Compound; Symmetry; System; Theory; Volume per atom [Å3/atom]; experiment
Li2ZnI4 (lithium tetraiodozincate); #65; -; DFT-PBEsol; 28.5; Li2ZnI4 (Pnma): volume = 31.79 Å³/atom (diffraction)
NbPd6Sn; #123; -; r²SCAN+SOC; 15.7; -
InLi2Mg; #225; -; vdW-DF-cx; 19.0; -
ordered Al0.25In0.75Se; #221; -; PET-OMat-S (machine-learned potential); 24.9; -
Cl4In2KTl; #10; -; r²SCAN+rVV10; 31.5; -
ordered Cd0.25Zn0.75O; #156; -; DFT-PBEsol; 12.7; -
Ca2InO6Sb; #12; -; optPBE-vdW; 13.2; -
AsMn2PSe8; #2; -; r²SCAN+rVV10; 21.8; -
zinc blende cadmium(II) telluride; #216; -; PET-OMat-S (machine-learned potential); 36.4; volume = 34.01 Å³/atom (diffraction)
Ag2Se2Sr; #164; -; PET-OMat-S (machine-learned potential); 25.3; -
S4Se2Ti2Zr; #156; biaxial ε∥ = -1%, (0001) plane; DFT (LDA); 19.0; -
GaIn3S4Te2; #8; -; SOGGA; 27.9; -
TiO; P-62m; -; DFT-r2SCAN; 10.3; TiO (Fm-3m): volume = 9.11 Å³/atom (diffraction)
Al2As6BGa3; #156; biaxial ε∥ = +0.8%, (0001) plane; GFN1-xTB (tight binding); 21.6; -
Ag2AlF6Na; #148; -; WC; 12.6; -
Al6NbTi; #65; -; MACE-MPA-0 (machine-learned potential); 15.5; -
LaCuOS (lanthanum copper oxysulfide); #129; -; MS0; 16.8; volume = 17.00 Å³/atom (diffraction)
CuGaNiPd; #119; -; DFT-HSE06; 12.7; -
AlAs3N3P; #156; -; MACE-MPA-0 (machine-learned potential); 18.3; -
CNTa2V2; #6; -; PET-OMAD-S (machine-learned potential); 11.9; -
SnGe; Pmna; -; AM05; 28.8; -
Cu3Au-type Pt3V; -; -; DFT-HSE06; 14.9; volume = 14.49 Å³/atom (diffraction)
AuLaSn; #186; biaxial ε∥ = +1%, (0001) plane; vdW-DF; 28.4; -
Ag3AuLa2; #25; under an applied pressure of 4 GPa; OFR2; 22.3; -